hexagonal Ba2H3NO6 (space group P-62m), biaxially strained by +3.6% in the (0001) plane; GW (G₀W₀@PBE); calculated E_g: 6.17 eV
trigonal LiNaNbSe2 (space group P3m1); vdW-DF-cx; calculated E_g: 0.00 eV
orthorhombic Ag2S4SnZn (space group Pmn21); HSE06@PBE; calculated E_g: 1.38 eV
rhombohedral GaInO3 (space group R3c); DFT-LDA; calculated E_g: 1.66 eV [measured: GaInO3 (β-Ga2O3 type, C2/m): band gap 3.3 eV (approximate)]
S (space group P3121), +1.5% biaxial strain in the (0001) plane; HSE06@PBE; calculated E_g: 2.88 eV [measured: unstrained S (Fddd): band gap 2.6 eV (300 K)]
rhombohedral BrHg2P (space group R-3m); DFT (r2SCAN); calculated E_g: 0.00 eV
monoclinic LuO7Si2Y (space group C2), fixed LuInSi2O7 cell; HSEsol; calculated E_g: 6.50 eV
HfZrO4, sheet, -1% uniaxial strain in its plane, at right angles to a shortest lattice vector; DFT (PBE); calculated E_g: 4.59 eV
O2Pt, two-dimensional (2D) nanosheet; DFT (PBE); calculated E_g: 1.66 eV
Ga2Se4Zn, two-dimensional (2D) nanosheet, fixed ZnGa2S4 cell; hybrid DFT (HSE06); calculated E_g: 1.80 eV
MgTa2O6 (space group P42/mnm), at 12 GPa; DFT (PBEsol); calculated E_g: 3.03 eV [measured: MgTa2O6 (P42/mnm): optical gap 4.28 eV (at an unstated temperature, from the absorption edge in transmission, on a single crystal)]
berlinite (AlO4P) (space group P3121); HSE06@PBE; calculated E_g: 7.74 eV [measured: AlO4P (phase not stated): optical gap 8.1 eV]
Ni3In2PBr (space group R3m); DFT-LDA; calculated E_g: 0.00 eV
MgSnO2 (space group Imma); DFT-LDA; calculated E_g: 1.62 eV
tetragonal AgLiO (space group I4/mmm); hybrid DFT (HSE06); calculated E_g: 2.32 eV
monoclinic AsIn6P5 (space group Cm), +2% uniaxial deformation along [001], cell otherwise fixed; DFT (PBE); calculated E_g: 0.33 eV
Al3GaAs4 (space group P-43m); hybrid DFT (HSE06); calculated E_g: 1.86 eV [measured: Ga0.25Al0.75As (alloy, F-43m): band gap 2.0 eV (300 K, indirect, Schottky barrier photoresponse)]
rhombohedral C4Hf3Mo (space group R-3m), biaxially strained by +2.25% in the (0001) plane; DFT (PBEsol); calculated E_g: 0.00 eV
orthorhombic HfO6Sr2Zr (space group Amm2), at 6 GPa; GW (G₀W₀@PBE); calculated E_g: 5.16 eV
hexagonal LiMgSn (space group P63/mmc); WC; calculated E_g: 0.00 eV
tetragonal Al2HfNi (space group I4/mmm), at 4.5 GPa; DFT (PBEsol); calculated E_g: 0.00 eV
orthorhombic Ca3F8Zn (space group Cmmm); DFT (PBE); calculated E_g: 5.13 eV
rhombohedral AsBInN (space group R3m); DFT-LDA; calculated E_g: 0.00 eV
rhombohedral BiAlO3 (space group R3c), -1.5% biaxial strain in the (0001) plane; DFT (PBEsol); calculated E_g: 2.78 eV
monoclinic ordered Zr0.25Ti0.75O2 (space group Pm); DFT (PBEsol); calculated E_g: 2.83 eV
cubic PdSnTh (space group F-43m); hybrid DFT (HSE06); calculated E_g: 0.54 eV
tetragonal P2Zn3, uniaxial strain ∥ [100]: +1.6%; HSE06@PBE; calculated E_g: 0.93 eV [measured: unstrained P2Zn3 (P42/nmc): band gap 1.5 eV (300 K, direct)]
monoclinic BiSbSe3 (space group Cm); hybrid DFT (HSE06) (remark: doubtful: the step to a band edge, which was taken from another method's bands, may not hold here); calculated E_g: 0.55 eV
tetragonal NbP (space group I41md), uniaxial strain ∥ [001]: -1%; DFT (PBEsol); calculated E_g: 0.00 eV [measured: unstrained NbP (I41md): band gap 0 eV (a metal, no gap)]
trigonal GeMg4O8Sn (space group P3m1); HSE06@PBE; calculated E_g: 4.24 eV
monoclinic B4NbTi3 (space group Pm), biaxially strained by -2.4% in the (010) plane; DFT (PBE); calculated E_g: 0.00 eV
orthorhombic CdGeO4Zn (space group Imma), biaxially strained by +0.5% in the (010) plane; DFT (PBE); calculated E_g: 0.81 eV